DFT results

Cs4Sn3PbSb4 in P3m1; r²SCAN; volume 42.1 Å³ per atom
Pt2TiS2Se4 in P3m1, (0001) in-plane biaxial strain of -0.5%; r²SCAN+D3(BJ); volume 20.7 Å³ per atom
SnCaNa2Cl6 in R3; HSE; volume 27.6 Å³ per atom
Al in P6/mmm; GGA-PBEsol; volume 16.8 Å³ per atom; vs experiment: Al (Fm-3m): volume = 16.60 Å³/atom (diffraction)
ordered Cs0.4K0.6Cl0.2I0.8 in Immm; HSE; volume 48.7 Å³ per atom
ordered Hg0.8Mg0.2Se0.4Te0.6 in Imm2; r²SCAN; volume 32.5 Å³ per atom
Na6OTe2 in Fm-3m; N12; volume 24.7 Å³ per atom
Ti2CSi MAX phase; GGA-PBEsol; volume 12.6 Å³ per atom